| compound | space group | case | method | remark | highest-frequency Γ mode without LO–TO splitting [cm⁻¹] | expt. |
|---|---|---|---|---|---|---|
| Al6CuRu | Cmmm | - | PBEsol | without LO-TO splitting | 382 | - |
| CsCl-type InRh | - | - | HSE06 | without LO-TO splitting | 175 | - |
| ordered GaP0.2Sb0.8 | R3m | - | PET-OMAD-S (machine-learned potential) | without LO-TO splitting | 335 | - |
| BiTlS2 | R3m | same cell size and shape as TlBiSe2 | r²SCAN | without LO-TO splitting | 229 | - |
| SrRaBr4 | R-3m | +2% (0001) biaxial strain | PBEsol | without LO-TO splitting | 124 | - |
| ZnMgSSe | R3m | at p = 1 GPa | PBEsol | without LO-TO splitting | 388 | - |
| Al3Ta2Si | Fmmm | - | optB88-vdW | without LO-TO splitting | 405 | - |
| Sn2Cd3SeTe4 | I4mm | - | r²SCAN | without LO-TO splitting | 151 | - |
| tetragonal TiPbO3 | - | [100] axis strained uniaxially by +1% | r²SCAN | without LO-TO splitting | 733 | unstrained TiPbO3 (tetragonal perovskite, P4mm): highest zone-centre phonon 626.8 cm⁻¹ (ceramic, 300 K, unpolarised Raman) |
| SrNbNO2 | I4cm | -1% uniaxial strain along [110] | PBEsol | without LO-TO splitting | 902 | - |
| TaSi2 | Fddd | shear strain of +6.75% between the [100] and [001] directions | r²SCAN | without LO-TO splitting | 458 | - |
| Sn2GeSi | C2 | +1.2% uniaxial strain along [100] | PET-OMat-S (machine-learned potential) | without LO-TO splitting | 406 | - |